Calculated properties

With TASK, we obtain for In7AlP8 (F-43m) (on the lattice of In7AlAs8) a calculated smallest direct gap of 1.423 eV.
With HSE, we obtain for ReFePt (P3m1) (remark: not the ground state) a calculated band gap of 0.00 eV.
With SevenNet-l3i5+D3(BJ) (machine-learned potential), we obtain for CsRbAs2F8 (C2) a bulk modulus of 14 GPa.
With HISS, we obtain for NbNi8 (I4/mmm) (remark: doubtful: the cell isn't fully relaxed) a calculated band gap of 0.00 eV.
Calculations on Ba3Ti2O6 (I4/mmm) with GGA-PBEsol (remark: without LO-TO splitting) yield a highest zone-center phonon frequency of 563 cm-1.
With GGA-PBEsol, we obtain for Ba2Mg (I4/mmm) a resistivity times mean free path, ρλ (in the basal plane) of 16.79 10⁻¹⁶ Ω m², a resistivity times mean free path, ρλ (along c) of 28.72 10⁻¹⁶ Ω m², a Poisson's ratio (Hill average) of 0.218, a longitudinal speed of sound in a polycrystal of 2.595 km/s, a transverse speed of sound in a polycrystal of 1.558 km/s and an elastic Debye temperature of 142.8 K.
Calculations on Pt2RhZn (Pmm2) with r²SCAN yield a calculated band gap of 0.00 eV.
Calculations on ZrMo2SiC4 (P3m1) (+1% biaxial strain in the (10-10) plane) with GGA-PBEsol (remark: without LO-TO splitting) yield a highest zone-center phonon frequency of 738 cm-1.
With RPA@r2SCAN, we obtain for Ti2W (C2/m) (remark: doubtful: it includes the strain energy of another functional's geometry) a formation energy of 0.08 eV/atom.
With r2SCAN-L, we obtain for CaAg2In (Fm-3m) a formation energy of -0.28 eV/atom.
With HSE, we obtain for CaNi4O8 (R-3m) (+1.5% biaxial strain in the (0001) plane) a largest spin moment on one atom of 1.704 μB.
Calculations on sphalerite zinc telluride with r2SCAN+D3(BJ)-ATM yield a volume of 28.2 Å³/atom. As measured, it has a volume of 28.22 Å³/atom (diffraction).
With optB86b-vdW, we obtain for LaC8 (P6/mmm) a density of states within about 0.2 eV of the Fermi level of 0.190 states/eV per atom.
Calculations on Ca2GeSiN4 (I-4) with HSE yield a calculated smallest direct gap of 5.076 eV.
Calculations on YSc2InN4 (P4mm) (+2.25% biaxial strain in the (001) plane) with GW (G0W0 from r2SCAN) yield a calculated band gap of 1.43 eV.
With HSE03, we obtain for B1 zinc selenide (+3% biaxial strain in the (001) plane, other dimensions held) (remark: without LO-TO splitting) a highest zone-center phonon frequency of 50 cm-1. Experimentally, unstrained ZnSe (zinc blende, F-43m) has a highest zone-centre phonon of 205 cm⁻¹ (powder, 300 K, Raman scattering).
With GGA-PBEsol, we obtain for cubic Mn2FeGa (-3% biaxial strain in the (001) plane, other dimensions held) (remark: doubtful) a density of states within about 0.2 eV of the Fermi level of 1.070 states/eV per atom, a mean Fermi velocity of 1.327 10⁵ m/s, a spin polarisation near the Fermi level of 83.57 %, a largest spin moment on one atom of 2.239 μB, an energy relative to the unstrained cell of 28.01 meV/atom and a mean in-plane stress, positive in tension of -14.24 GPa.
With SOGGA, we obtain for hcp cadmium (P63/mmc) a density of states within about 0.2 eV of the Fermi level of 0.223 states/eV per atom, a mean Fermi velocity of 13.98 10⁵ m/s, a Drude plasma energy (mean over directions) of 8.083 eV, a Drude plasma energy (in the basal plane) of 7.734 eV, a Drude plasma energy (along c) of 8.739 eV and a resistivity times mean free path, ρλ (mean over directions) of 11.86 10⁻¹⁶ Ω m².
Calculations on NaGeO6I (P312) (-1% biaxial strain in the (0001) plane) with sX-LDA yield a calculated band gap of 5.49 eV.
Calculations on ZrNi6Al (P4/mmm) (-1.5% biaxial strain in the (110) plane) with r²SCAN yield a lattice constant a of 3.661 Å, a lattice constant c of 6.966 Å, a density of 8.370 g/cm³, a mean distance to the nearest neighbour of 2.475 Å, a shortest distance from Ni to its first shell of neighbours of 2.450 Å and a longest distance from Ni to its first shell of neighbours of 2.625 Å.
With rev-vdW-DF2, we obtain for germanium monohydride (GeH) (R-3m) a calculated smallest direct gap of 0.656 eV.
With GGA-PBEsol, we obtain for Li2HgSiS2Se2 (Fmm2) a static dielectric constant of 11.2.
With r²SCAN, we obtain for Ce2N2Se (P-3m1) (-3% biaxial strain in the (0001) plane, other dimensions held) an energy relative to the unstrained cell of 31.80 meV/atom and a mean in-plane stress, positive in tension of -9.886 GPa.
Calculations on AlB2N2P (I-4m2) with r²SCAN yield a bulk modulus of 221 GPa.
Calculations on Cr4In (P-1) with r²SCAN yield a density of states within about 0.4 eV of the Fermi level of 0.726 states/eV per atom and a highest zone-centre vibration of the computed cell of 317.7 cm⁻¹.
With LDA, we obtain for Y2CBr2 (R-3m) (remark: without LO-TO splitting) a highest zone-center phonon frequency of 515 cm-1.
Calculations on SrAg2SiTe4 (I222) with MS2 (remark: doubtful: it includes the strain energy of another functional's geometry) yield a formation energy of -0.46 eV/atom.
Calculations on FrCs2I3Br6 (C2/m) (on the lattice of FrCs2I3Cl6) with r²SCAN yield a lowest optical phonon at the zone centre (negative if imaginary) of 29.40 cm⁻¹, a mean electronic relative permittivity of 3.940 and a long-wavelength refractive index (mean over directions) of 1.985.
Calculations on scandium aluminate (ScAlO3) (Pm-3m) with TASK yield a hole mass (harmonic mean over directions) of 0.674 m_e.
Calculations on Hf3NbC4 (Pm-3m) with r²SCAN yield a volume of 12.1 Å³/atom.
Calculations on Rb2BaSrI6 (R3) with MACE-MPA-0 (machine-learned potential) yield a shear modulus (Hill average) of 3.87 GPa, a Young's modulus (Hill average) of 10.61 GPa, an elastic constant C11 of 20.18 GPa, an elastic constant C12 of 12.17 GPa, an elastic constant C13 of 11.83 GPa and an elastic constant C33 of 14.64 GPa.
Calculations on Ta4Nb4MnFe (Cmmm) (+1.6% uniaxial strain along [010]) with r²SCAN (remark: doubtful) yield an energy relative to the unstrained cell of 3.489 meV/atom.